1. CsCl-type ruthenium monosilicide (#221): PBEsol volume 12.3 A^3/atom
2. rock-salt scandium monoselenide (#225): LDA volume 19.1 A^3/atom [expt.: volume = 20.09 Å³/atom (diffraction)]